When CaSr5Ba6 in C2/m is calculated with r²SCAN, the unit-cell edge length a is 12.07 Å, the lattice constant b is 20.84 Å, the lattice constant c is 6.964 Å, the mass per unit volume is 3.022 g/cm3, the ⟨dNN⟩ is 4.232 Å and the average distance from Ca to its 8 nearest neighbors is 4.219 Å.
When Ga substituting for Zn in Sr3CoZnO6 in R-3c (1 in 4) is calculated with r²SCAN, the unit-cell edge length a is 9.510 Å, the lattice constant c is 10.76 Å, the average distance from the dopant site to its 6 nearest neighbors is 2.053 Å and the relative change in mean atomic volume is -0.328 %.
When a (010)-oriented film of Ag2RbCl3 (slab thickness of about 8 Å, surface indexed in the ordered cell) is calculated with GGA-PBEsol, the unit-cell edge length a is 4.227 Å, the lattice constant b is 13.40 Å, the ⟨dNN⟩ is 2.666 Å and the z_max − z_min of the atomic positions is 5.768 Å.
We ran r2SCAN+rVV10 on Ta substituting for W in WMoSTe3 in Cm (1 in 4) and found that its unit-cell edge length a is 6.927 Å, its lattice constant b is 27.86 Å, its lattice constant c is 3.458 Å, its average distance from the dopant site to its 6 nearest neighbors is 2.757 Å and its relative change in mean atomic volume is 0.864 %.
When the point defect Si_Al in TaAlPb2O6 in R-3 (site fraction 1/4) is calculated with GGA-PBEsol, the unit-cell edge length a is 5.519 Å, the lattice constant c is 13.52 Å, the average distance from the dopant site to its 6 nearest neighbors is 1.842 Å and the relative change in mean atomic volume is -0.883 %.
We ran GGA-PBEsol on Co2UGe2 in I4/mmm (remark: doubtful) and found that its unit-cell edge length a is 3.967 Å and its lattice constant c is 9.613 Å. As measured, it has a = 4.01, c = 9.878 Å (LT, ThCr2Si2 type).
When HfGe4SiN8 in R3m is calculated with GGA-PBEsol, the unit-cell edge length a is 5.899 Å and the lattice constant c is 14.37 Å.
When smirnite (Bi2TeO5) is calculated with r2SCAN+D3(BJ), the unit-cell edge length a is 11.57 Å, the lattice constant b is 16.46 Å and the lattice constant c is 5.504 Å. Measurements on Bi2TeO5 (Aem2) find a = 11.602, b = 16.461, c = 5.523 Å (diffraction, on the paper's own axes).
We ran r²SCAN on Au substituting for Cu in NiCuAl2 in Fm-3m (1 in 8) and found that its unit-cell edge length a is 5.843 Å, its average distance from the dopant site to its 8 nearest neighbors is 2.597 Å and its relative change in mean atomic volume is 1.742 %.
We ran r²SCAN on the point defect Au_Cu in CuPd2Mg6 in P-3m1 (site fraction 1/4) and found that its unit-cell edge length a is 4.596 Å, its lattice constant c is 8.627 Å, its average distance from the dopant site to its 8 nearest neighbors is 2.753 Å and its relative change in mean atomic volume is 0.817 %.
When As substituting for Sn in Pt2SnSi2 in P63/mmc (1 in 8) is calculated with r²SCAN, the unit-cell edge length a is 4.049 Å, the lattice constant c is 12.34 Å, the average distance from the dopant site to its 6 nearest neighbors is 2.737 Å and the relative change in mean atomic volume is -0.562 %.
When ordered Ta0.5Nb0.5Co in P21/m is calculated with r²SCAN, the unit-cell edge length a is 4.983 Å, the lattice constant b is 3.930 Å, the lattice constant c is 6.056 Å, the mass per unit volume is 11.51 g/cm3, the ⟨dNN⟩ is 2.526 Å and the angle between the a and c axes of the conventional cell is 107.7 °.
When W3Nb13 in Amm2 is calculated with r²SCAN, the unit-cell edge length a is 6.523 Å, the lattice constant b is 9.279 Å and the lattice constant c is 9.260 Å.
We ran r²SCAN on the point defect Ir_Si in spinel Mg2SiO4 (site fraction 1/4) and found that its unit-cell edge length a is 8.182 Å, its average distance from the dopant site to its 4 nearest neighbors is 1.931 Å and its relative change in mean atomic volume is 4.539 %.
We ran r²SCAN on Au substituting for Ag in Mg2NiAg in Fm-3m (1 in 8) and found that its unit-cell edge length a is 6.327 Å, its average distance from the dopant site to its 8 nearest neighbors is 2.726 Å and its relative change in mean atomic volume is -0.230 %.
We ran r2SCAN+D3(BJ) on the point defect Cd_Ga in GaIn5TeSe5 in P3m1 (site fraction 1/4) and found that its unit-cell edge length a is 4.054 Å, its lattice constant c is 25.14 Å, its average distance from the dopant site to its 4 nearest neighbors is 2.688 Å and its relative change in mean atomic volume is 0.584 %.
We ran r²SCAN on AlGa2BAs4 in R3m and found that its unit-cell edge length a is 3.865 Å and its lattice constant c is 38.10 Å.
We ran r²SCAN on GaNiRh2Sc4 in R-3m and found that its unit-cell edge length a is 4.570 Å, its lattice constant c is 22.46 Å, its mass per unit volume is 6.303 g/cm3, its ⟨dNN⟩ is 2.738 Å and its separation of the closest pair of atoms is 2.716 Å.
When AuPt5Ca6 in Immm is calculated with r²SCAN, the unit-cell edge length a is 4.932 Å, the lattice constant b is 6.983 Å, the lattice constant c is 14.81 Å, the mass per unit volume is 9.202 g/cm3, the ⟨dNN⟩ is 3.001 Å and the separation of the closest pair of atoms is 2.989 Å.
We ran r²SCAN on Cd2Ba2Sb3 in C2/m and found that its unit-cell edge length a is 18.28 Å, its lattice constant b is 4.873 Å and its lattice constant c is 13.53 Å. As measured, it has a = 18.072, b = 4.824, c = 13.403 Å (170 K, X-ray diffraction, on the paper's own axes).
We ran HSE on InGa2P3 in R3 and found that its unit-cell edge length a is 6.846 Å and its lattice constant c is 19.54 Å.
When the point defect Sn_Al (site 1 of 3) in Al2GaCu3Se6 in C2 (site fraction 1/8) is calculated with r²SCAN, the unit-cell edge length a is 7.957 Å, the lattice constant b is 11.16 Å, the lattice constant c is 12.57 Å, the average distance from the dopant site to its 4 nearest neighbors is 2.693 Å and the relative change in mean atomic volume is 1.751 %.
We ran HSE on ZrMgGe2O7 in C2 and found that its unit-cell edge length a is 6.621 Å, its lattice constant b is 8.643 Å and its lattice constant c is 4.955 Å.
When AlIn2As3 in P21 is calculated with r²SCAN, the unit-cell edge length a is 4.199 Å, the lattice constant b is 6.913 Å and the lattice constant c is 11.12 Å.